Computed values

Sc₂MnFeO₆ (scandium manganese iron oxide) (R3) / GGA-PBE (remark: not the ground state) / volume: 10.9 Å³/atom
CdHgBeTe₃ (cadmium mercury beryllium telluride) (P3m1) / RPBE / electron effective mass: 0.07 m_e
TaW₂MoSe₈ (tantalum tungsten molybdenum selenide) (Pmm2) / rev-vdW-DF2 / volume: 20.9 Å³/atom
tin selenide, freestanding sheet, biaxial in-plane strain ε = -1% / GLLB-SC (remark: doubtful: the k-points may have missed a band edge, or a crossing of bands) / computed smallest direct gap: 1.346 eV
rutile-type zirconia (P4₂/mnm), -1.2% equibiaxial strain in (100) / GGA-PBE / lattice constant c: 3.227 Å / density: 5.260 g/cm³ / mean distance to the nearest neighbour: 2.106 Å / shortest distance from O to its first shell of neighbours: 2.106 Å / longest distance from O to its first shell of neighbours: 2.120 Å / strain normal to the (100) plane: 1.524 % [observed: unstrained ZrO2 (phase not stated): density 5.73 g/cm³ (free from Hf)]
Ti₂S₃Te (P3m1) / LDA (remark: doubtful: it includes the strain energy of another functional's geometry) / formation energy: -1.13 eV/atom
VPtTe₄ (vanadium platinum telluride) (P2/m), -1.5% equibiaxial strain in (100) / PBE+D3(BJ) / volume: 24.3 Å³/atom
Zr2Fe2AsI (R3m) / GGA-PBE / computed smallest direct gap: 0.567 eV
Pb3HfSn2O9 (Cmmm), on the lattice of Pb3HfTi2O9 / GGA-PBEsol (remark: doubtful) / electron effective mass: 0.27 m_e
Ti2N2FBr, sheet / HSE (remark: doubtful) / electron affinity: 5.47 eV
rutile-type iron(II) fluoride / SevenNet-0 (machine-learned potential) / volume: 12.8 Å³/atom [observed: volume 12.17 Å³/atom (diffraction)]
hafnium titanate (P-42₁m), -0.5% uniaxial deformation along [100] / GGA-PBEsol / computed smallest direct gap: 2.412 eV
FeNi2 (Fd-3m) / GGA-PBEsol (remark: doubtful: it includes the strain energy of another functional's geometry) / energy relative to the Cmmm structure: 194.5 meV/atom
B2 CoGa (Pm-3m), on the lattice of CoAl / PET-OMat-S (machine-learned potential) (remark: without LO-TO splitting) / highest zone-center phonon: 244 cm-1
GeSi₃C₄ (Cm), +2% equibiaxial strain in (001) / GGA-PBE / longest distance from C to its first shell of neighbours: 1.957 Å / strain normal to the (001) plane: -0.730 %
Rb₅PH₂ (P4/mmm) / PBE+D3 (remark: doubtful: it includes the strain energy of another functional's geometry) / formation energy: -0.03 eV/atom
CuSnO2 (P4mm) / vdW-DF-cx (remark: doubtful: it relaxed to a cell whose proportions differ from the given one's by over 8%) / lowest optical phonon at the zone centre (negative if imaginary): 148.8 cm⁻¹
Mg-Ag-Zn compound MgAgZn₂ (Fm-3m), at 8 gigapascals / GGA-PBEsol / lattice constant a: 6.152 Å / density: 7.502 g/cm³ / mean distance to the nearest neighbour: 2.664 Å / shortest distance from Zn to its first shell of neighbours: 2.664 Å / longest distance from Zn to its first shell of neighbours: 2.664 Å / change in volume: -7.708 %
NaLiTiCoO₄ (Cm) / GGA-PBE / lattice constant a: 10.39 Å / lattice constant b: 2.969 Å / lattice constant c: 5.307 Å / density: 4.102 g/cm³ / mean distance to the nearest neighbour: 2.044 Å / β of the conventional cell: 96.99 °
W2GeSi3 (C2/m), +1% uniaxial strain along [100] / GGA-PBEsol / longest distance from W to its first shell of neighbours: 2.682 Å / mean transverse strain: -0.165 %
SnGe2Se3 (Cm) / GGA-PBEsol / volume: 24.0 Å³/atom
In₄AuSb₅ (indium gold antimonide) (R3m) / GGA-PBE / density of states within about 0.2 eV of the Fermi level: 0.436 states/eV per atom
BiSb₃STe₅ (R3m) / PBE+D3(BJ) / formation energy: -0.17 eV/atom
MoWS₂Se₂ (P3m1) / MACE-MPA-0 (machine-learned potential) (remark: doubtful: it includes the strain energy of another functional's geometry) / formation energy: -0.69 eV/atom